Calculated properties

Compound; Space group; System; Method; Remark; Result; expt.
GaAlBAs3; Cm, #8; -; GGA-PBEsol; doubtful; mean electron mass 0.33 electron masses; -
Rb2CuNiCl6; P-3m1, #164; +2% biaxial strain in (0001), no Poisson relaxation; r²SCAN; -; "mean distance to the nearest neighbour 2.641 Å; shortest distance from Cl to its first shell of neighbours 2.410 Å; longest distance from Cl to its first shell of neighbours 2.432 Å"; -
TlBiS2 (thallium bismuth disulfide); R3m, #160; -; PET-OMat-S (machine-learned potential); -; volume 28.1 Å³ per atom; TlBiS2 (R-3m): volume = 26.59 Å³/atom (295 K, diffraction)
MnHgCl2; C2/m; -; SevenNet-0 (machine-learned potential); doubtful: it relaxed to a cell whose proportions differ from the given one's by over 8%; energy of formation -0.89 eV per atom; -
Zr3Pt2NiGe3; P3m1, #156; -0.5% (11-20) biaxial strain; DSH+SOC; -; theoretical band gap 0.85 eV; -
SbGaF6; R-3, #148; -; SevenNet-l3i5 (machine-learned potential); -; volume 15.7 Å³ per atom; -
Mo5CrN6; C2/m, #12; fixed Hf5CrN6 cell; PBEsol+DMFT; -; "largest lasting moment of a d shell in the paramagnet 3.067 μB; largest instantaneous moment of a d shell 3.284 μB"; -
LaFeO3; R-3c; -; AM05; doubtful: it includes the strain energy of another functional's geometry; energy of formation -2.57 eV per atom; LaFeO3 (Pnma): formation enthalpy = -1374 kJ/mol (298 K)
VAu4; C2/m, #12; +2% (100) biaxial strain; HSE; -; theoretical band gap 0.00 eV; -
Sr2NiPdS4; C2/m, #12; -; GW (G0W0@r²SCAN); -; theoretical band gap 0.72 eV; -
Pb4Cd2Se5Te; P-3m1, #164; -; PET-OMat-S (machine-learned potential); -; volume 28.7 Å³ per atom; -
Hf3ZrSi2Te2; P3m1; -; HSE; -; energy of formation -0.89 eV per atom; -
C10H24Cu2N4O8; P-1, #2; -; r²SCAN+D3(BJ)+SOC; not the ground state; "largest spin moment on one atom 0.604 μB; largest orbital moment on one atom, in size 0.043 μB"; -
Mn7Al2O6; C2/m, #12; -; GGA-PBEsol; -; net moment 1.45 μB per atom; -
Hf2VIn; P4/mmm, #123; -0.5% (001) biaxial strain; r²SCAN+rVV10; -; "density of states within about 0.2 eV of the Fermi level 0.959 states/eV per atom; mean Fermi velocity 3.078 10⁵ m/s; energy relative to the unstrained cell 0.398 meV/atom; mean in-plane stress, positive in tension -0.686 GPa"; -
C6H4F8N2O6; P-1, #2; +1.6% biaxial strain in (100), no Poisson relaxation; r²SCAN+D3(BJ); doubtful; hole mass (harmonic mean over directions) 7.551 m_e; -
hexagonal close-packed aluminium; -; +3.6% shear deformation between [0001] and [11-20]; MEAM (force field); -; "energy relative to the unstrained cell 1.808 meV/atom; shear stress 0.964 GPa"; -
YSc2Pd3; P4/mmm, #123; -1.6% (001) biaxial strain; PET-MAD-S 1.6 (machine-learned potential); -; "energy relative to the unstrained cell 4.450 meV/atom; mean in-plane stress, positive in tension -2.353 GPa"; -
WCo2Zn; P4/mmm; -; LAK; -; "density of states within about 0.2 eV of the Fermi level 0.599 states/eV per atom; mean Fermi velocity 4.769 10⁵ m/s"; -
ZrSn2S6; P-31m; P-31m order with 33% unlike pairs; rev-vdW-DF2; -; theoretical band gap 0.34 eV; -
KNaMnCl6; C2, #5; collinear up-up-down state; HSE; -; theoretical band gap 2.55 eV; -
Co (cobalt metal); Fm-3m, #225; -; LDA; -; volume 10.1 Å³ per atom; volume = 11.17 Å³/atom (diffraction)
CdTeO4 (cadmium tellurate); Pmn21, #31; -; GGA-PBEsol; -; mean electron mass 0.25 electron masses; -
Y2Pt2In; P4/mbm, #127; -1.5% (001) biaxial strain; r²SCAN; doubtful; "density of states within about 0.2 eV of the Fermi level 0.567 states/eV per atom; energy relative to the unstrained cell 4.716 meV/atom"; -